| formula | symmetry | system | method | remark | result | observed |
|---|---|---|---|---|---|---|
| C1 Ge3 Si1 | R3m | - | GFN1-xTB (tight binding) | - | lowest optical phonon at the zone centre (negative if imaginary) 45.63 cm⁻¹ | - |
| L12 YAl3 | - | - | DFT-PBEsol | - | elastic constant C44 67.42 GPa; Poisson's ratio (Hill average) 0.182; longitudinal speed of sound in a polycrystal 6.707 km/s; transverse speed of sound in a polycrystal 4.181 km/s; elastic Debye temperature 515.5 K | - |
| Cd1 Mn1 Se2 | R-3m | under biaxial strain of -2.4% in the (0001) plane | DFT-PBEsol | - | lattice constant a 3.770 Å; lattice constant c 19.65 Å; density 6.702 g/cm³; mean distance to the nearest neighbour 2.683 Å; shortest distance from Cd to its first shell of neighbours 2.812 Å; longest distance from Cd to its first shell of neighbours 2.812 Å | - |
| ε-Cu3Sb | - | - | DFT-PBE | - | volume 15.6 Å³/atom | - |
| TiS2 | - | sheet, on the lattice of TiSe2 | DFT-PBEsol | without LO-TO splitting | highest zone-center phonon frequency 358 cm-1 | - |
| ZB InP | - | - | PBE+D3 | - | volume 25.8 Å³/atom | volume = 25.27 Å³/atom (diffraction) |
| wurtzite CuCl | P63mc | under biaxial strain of +1.5% in the (0001) plane | GFN1-xTB (tight binding) | - | theoretical smallest direct gap 1.786 eV | unstrained CuCl (F-43m): band gap = 3.39 eV (2 K) |
| Sc2PtPd | Fm-3m | - | DFT (LDA) | - | volume 16.8 Å³/atom | - |
| Hf1 O3 Pb1 | I4/mcm | - | DFT-r2SCAN | - | volume 13.8 Å³/atom | Hf1 O3 Pb1 (Pbam): volume = 13.97 Å³/atom (diffraction) |
| Ga1 N6 Sc5 | C2/m | - | DFT-PBE | - | mean distance from the Ga site to its 6 nearest neighbours 2.225 Å | - |
| epsilon-TiH2 | I4/mmm | - | SevenNet-0 (machine-learned potential) | - | energy relative to the fluorite structure 0.00 meV/atom | - |
| Mg2ZnO3 | I4/mmm | +1.5% biaxial strain in the (001) plane | SevenNet-0 (machine-learned potential) | - | volume 10.0 Å³/atom | - |
| Hg3 P2 | Pn-3m | - | DFT (LDA) | - | bulk modulus 68 GPa | - |
| rutile SnO2 | P42/mnm | at 5 GPa | DFT-PBE | - | elastic constant C33 406.5 GPa; elastic constant C44 89.22 GPa | SnO2 (P42/mnm) at ambient pressure: C44 = 103 GPa (single crystal, ultrasonic pulse superposition); SnO2 (cassiterite (rutile structure), P42/mnm) at ambient pressure: C33 = 449.6 GPa (298 K) |
| Ca1 O2 Zn1 | R-3m | 38% unlike-species pairs, R-3m ordering | DFT-PBEsol | - | formation energy -2.16 eV/atom | - |
| ordered Hf0.5Zr0.5SiS4 | I-4m2 | - | DFT-PBE | without LO-TO splitting | highest zone-center phonon frequency 568 cm-1 | - |